Crystal, Space group, Case, Theory, Average volume per atom [Å³/atom], measured
Al6NP3Sb2, "P3m1, trigonal", -, DFT (PBE), 21.9, -
BaMg2P2, "P-3m1, trigonal", +1.2% (10-10) biaxial strain, DFT (PBE), 25.8, -
gray antimony (Sb), -, -, DFT (r2SCAN), 31.5, "volume = 30.21 Å³/atom (299 K, diffraction)"
KNbO3, "Pm-3m, cubic", -, SevenNet-l3i5 (machine-learned potential), 13.4, KNbO3 (P4mm): volume = 12.98 Å³/atom (diffraction)
high cristobalite (SiO2), -, -1% (111) biaxial strain, PET-OMAD-S+D3(BJ) (machine-learned potential), 16.8, unstrained SiO2 (Fd-3m): volume = 15.04 Å³/atom (diffraction)
Zn3STe2, "Cm, monoclinic", -, PET-OMat-S (machine-learned potential), 26.2, -
Mo3ReS8, "P-6m2, hexagonal", -, PBE+D3(BJ), 17.1, -
GaBi, "P4/nmm, tetragonal", -, DFT (PBEsol), 25.7, -
MgZnO2, P4/mmm, -1.6% uniaxial strain along [110], DFT (PBE), 9.9, -
Hg11Ga4P4Cl16, "C2/m, monoclinic", -2% [001] uniaxial strain, DFT-LDA, 27.4, "unstrained Hg11Ga4P4Cl16 (C2/m): volume = 29.07 Å³/atom (293 K, diffraction)"
monoclinic Ba2BiTaO6, -, -, DFT (PBEsol), 15.7, -
InGaAl2Se6, "R3, rhombohedral", +2.4% (0001) biaxial strain, DFT (PBE), 23.4, -